r²SCAN run on CuAs2O4 in P42/mbc finished: net magnetic moment μ = 0.1 μB/atom; vs observed: net moment = 0.15 μB/atom (at 1.85 K, by SQUID magnetometry, on randomly oriented crystals)
r²SCANh run on chromium germanium carbide MAX phase (remark: in its own antiferromagnetic order) finished: net magnetic moment μ = 0.0 μB/atom
revPBE run on Ce3Ga3Ge2O10S3 in P-62c, No. 190 finished: net magnetic moment μ = 0.1 μB/atom
DFT-LDA run on AuCu3-type TmPt3 (remark: 4f moments left out) finished: net magnetic moment μ = 0.0 μB/atom
r²SCAN0 run on dicalcium ferrite in Pnma, No. 62 (remark: in its own antiferromagnetic order) finished: net magnetic moment μ = 0.0 μB/atom
HSEsol run on B2 RuGa in Pm-3m, No. 221 finished: net magnetic moment μ = 0.1 μB/atom
revPBE run on Pt2B in P63/mmc finished: net magnetic moment μ = 0.0 μB/atom
MS2 run on hexagonal MnPtGa in P63/mmc (remark: in its own antiferromagnetic order) finished: net magnetic moment μ = 0.0 μB/atom; vs observed: net moment = 1.1 μB/atom (saturated by a field of about 0.5 T along c, from 2 to 50 K, by magnetometry, on a single crystal)
PBE+U run on chalcopyrite copper iron sulfide finished: net magnetic moment μ = 0.8 μB/atom
HSE run on orthorhombic iron disilicide finished: net magnetic moment μ = 0.0 μB/atom
r²SCAN+D4 run on FeGe(OH)6 in P1, No. 1 finished: net magnetic moment μ = 0.1 μB/atom
BLYP run on CaFe4Sb12 in Im-3 (remark: in its own antiferromagnetic order) finished: net magnetic moment μ = 0.0 μB/atom
GGA-PBEsol run on Ni2TiIn in Fm-3m, No. 225 finished: net magnetic moment μ = 0.0 μB/atom
GGA-PBE run on B27 iron monoboride finished: net magnetic moment μ = 0.6 μB/atom; vs observed: saturation moment per atom = 0.549 μB (powder, magnetometry)
GGA-PBE run on cesium manganese bromide in P63/mmc, No. 194 (remark: in its own antiferromagnetic order) finished: net magnetic moment μ = 0.0 μB/atom
optB86b-vdW run on MoPt2-type VPt2 in Immm, No. 71 finished: net magnetic moment μ = 0.0 μB/atom
HSEsol run on blue vitriol (CuSO4·5H2O) finished: net magnetic moment μ = 0.0 μB/atom
r²SCAN+D4 run on CdCl2-type nickel iodide (remark: in its own antiferromagnetic order) finished: net magnetic moment μ = 0.0 μB/atom
optB86b-vdW run on haydeeite (Cu3Mg(OH)6Cl2) finished: net magnetic moment μ = 0.2 μB/atom
LAK run on europium diselenide in I4/mcm, No. 140 finished: net magnetic moment μ = 2.3 μB/atom; vs observed: saturation moment per atom = 2.333 μB (tetragonal, single crystal, in a saturating field, 2 K, isothermal magnetisation)
r²SCAN+rVV10 run on vanadium(III) oxychloride in Pmmn, No. 59 (remark: in its own antiferromagnetic order) finished: net magnetic moment μ = 0.0 μB/atom
revPBE run on YbAs in Fm-3m finished: net magnetic moment μ = 0.0 μB/atom
r²SCAN+D4 run on A15 Ti3Ir finished: net magnetic moment μ = 0.1 μB/atom
r²SCAN+rVV10 run on EuGa2Se4 in Fddd finished: net magnetic moment μ = 0.0 μB/atom